rhombohedral Al₄C₃, biaxially strained by -2% in the (101̄0) plane by DFT-r2SCAN → average volume per atom 11 Å^3/atom [measured: unstrained Al4C3 (R-3m): volume 11.42 Å³/atom (diffraction)]
Mg3SSeTe in Cm by HISS+SOC → average volume per atom 27 Å^3/atom